As measured, CuLaOS (P4/nmm) has a = 3.994, c = 8.521 Å. With PBE0, we obtain for CuLaOS (space group P4/nmm, no. 129) a lattice parameter a of 3.983 Å and a cell length c of 8.555 Å.

In the lab, GaBr3 (phase not stated) shows a cohesive energy of 2.64 eV per atom (heats of formation). Calculations on GaBr3 (gallium bromide) (space group P21/c, no. 14) (geometry from r2SCAN plus rVV10 nonlocal correlation) with diffusion Monte Carlo yield a cohesive energy of 2.84 eV/atom.